{"formula": "Si4C3Ge", "sg": "No. 38", "case": "Sb-on-Ge substitution (Sb_Ge), 1 of 4 replaced", "xc": "r2SCAN", "a-axis lattice constant [Å]": 3.184, "b [Å]": 6.710, "lattice parameter c [Å]": 9.544, "average distance from the dopant site to its 4 nearest neighbors [Å]": 2.415, "ΔV_atom/V_atom [%]": 1.179}
{"formula": "ordered W0.5Mo1.5N(1 0 0) surface", "sg": "No. 44", "case": "4.2 Å thick layer", "xc": "PBEsol", "vacuum work function [eV]": 3.96}
{"formula": "LiAgF2", "sg": "No. 123", "xc": "PBEsol", "ΔH_mix relative to AgF (Pm-3m) and LiF (Pm-3m) [meV/atom]": 133.3}
{"formula": "Sr2AuC", "case": "thin (001)-oriented layer, thickness ~10 Å, Hg replacing the outermost Au atoms", "xc": "PBE", "density of states within about 0.2 eV of the Fermi energy [states/eV per atom]": 1.057}
{"formula": "ordered Hf0.25Zr0.25Ti0.5N", "sg": "No. 119", "case": "vanadium-on-Ti substitution (site 2 of 2), 1 of 8 replaced", "xc": "PBE", "density of states within about 0.4 eV of the Fermi energy [states/eV per atom]": 0.424, "spin polarisation near the Fermi level [%]": 3.71}
{"formula": "ordered Ge0.1Si0.9", "sg": "No. 8", "case": "Co-on-Si substitution (Co_Si) (site 8 of 9), 1 of 27 replaced", "xc": "PBEsol", "calculated gap between the highest occupied and lowest unoccupied levels [eV]": 0.000}
{"formula": "HfSnS2Se2", "sg": "No. 156", "xc": "PBE0@PBE", "calculated largest energy gap near the Fermi level [eV]": 2.000, "calculated gap between the highest occupied and lowest unoccupied levels [eV]": 2.000}
{"formula": "ScInO3", "sg": "No. 148", "xc": "r2SCAN", "a-axis lattice constant [Å]": 5.432, "lattice parameter c [Å]": 14.44}
{"formula": "ordered Hf0.5Zr0.5O2(0 1 0) surface", "sg": "No. 7", "case": "10.1 Å thick layer", "xc": "BLYP", "remark": "doubtful: it includes the strain energy of another functional's geometry", "γ_surf [J/m²]": 1.63}
{"formula": "zinc telluride (ZnTe)", "sg": "No. 216", "case": "(1 1 0) facet, 6.6 Å thick layer", "xc": "HSE06", "calculated minimum direct band gap [eV]": 2.639, "observed": "bulk ZnTe (sphalerite, F-43m): band gap = 2.2 eV"}
{"formula": "HfO2", "sg": "Pca21", "case": "(100) surface, 5.2 Å film", "xc": "r2SCAN", "IP [eV]": 7.73}
{"formula": "CoFe", "sg": "Cmme", "case": "(010) surface, 7.9 Å film", "xc": "PBE", "density of states within about 0.2 eV of the Fermi energy [states/eV per atom]": 1.155, "spin polarisation near the Fermi level [%]": -65.59, "maximum site-projected spin moment [μB]": 2.635}
{"formula": "2-MnP4", "sg": "P-1", "xc": "PBE", "a-axis lattice constant [Å]": 5.108, "b [Å]": 5.833, "lattice parameter c [Å]": 5.863, "ρ_calc [g/cm³]": 4.062, "average nearest-neighbor distance [Å]": 2.216, "separation of the closest pair of atoms [Å]": 2.190, "observed": "a = 5.861, b = 5.104, c = 5.836 Å (diffraction, on the paper's own axes), density = 4.065 g/cm³ (triclinic 2-layer (2L), 298 K, X-ray density)"}
{"formula": "ordered Al0.25In0.5Ga0.25N", "sg": "No. 8", "xc": "LDA", "remark": "doubtful: it includes the strain energy of another functional's geometry", "enthalpy of formation [eV per atom]": -0.81}
{"formula": "NbMo(1 1 0) surface", "sg": "No. 141", "case": "9.0 Å thick layer", "xc": "PET-OMat-S (machine-learned potential)", "γ_surf [J/m²]": 2.42}
{"formula": "indium nitride (InN)", "sg": "No. 216", "case": "(1 1 0) facet, 3.5 Å thick layer", "xc": "PBEsol", "average nearest-neighbor distance [Å]": 2.042, "separation of the film's two opposite outermost atomic planes [Å]": 1.805, "separation of the closest pair of atoms [Å]": 2.042}
{"formula": "LiAg2", "sg": "No. 10", "xc": "LDA", "a-axis lattice constant [Å]": 4.684, "b [Å]": 2.858, "lattice parameter c [Å]": 6.838}
{"formula": "CoAl6", "case": "thin (100)-oriented layer, ~9 Å thick ({310} of the parent cubic lattice), outermost Al replaced by Ru", "xc": "revPBE", "calculated bandgap energy [eV]": 0.00}
{"formula": "Zr2Ni", "sg": "No. 140", "case": "+1.2% biaxial strain in the (001) plane", "xc": "rSCAN", "density of states within about 0.4 eV of the Fermi energy [states/eV per atom]": 1.046}
{"formula": "InSe", "sg": "R3m", "case": "sheet, 3 layers", "xc": "PBEsol+D3(BJ)", "IP [eV]": 5.50}
{"formula": "3R-MoSSe", "sg": "No. 160", "case": "two-dimensional crystal, N = 4 layers", "xc": "PBE+D3(BJ)", "average nearest-neighbor distance [Å]": 2.445, "thickness between the outermost atoms [Å]": 21.87, "mean interlayer distance [Å]": 6.209}
{"formula": "MoSiC2", "sg": "P63mc", "case": "neutral Si vacancy, 32-atom cell, from the pure elements", "xc": "MACE-MPA-0 (machine-learned potential)", "defect formation enthalpy ΔHf [eV]": 4.67}
{"formula": "thortveitite-type indium germanate(1 1 0) surface", "case": "5.2 Å thick layer", "xc": "PBEsol", "average nearest-neighbor distance [Å]": 1.827, "separation of the film's two opposite outermost atomic planes [Å]": 4.425, "separation of the closest pair of atoms [Å]": 1.754}
{"formula": "gold (Au)", "case": "thin (111)-oriented layer, thickness ~12 Å, Ag replacing the outermost Au atoms", "xc": "PBE", "vacuum work function [eV]": 4.57}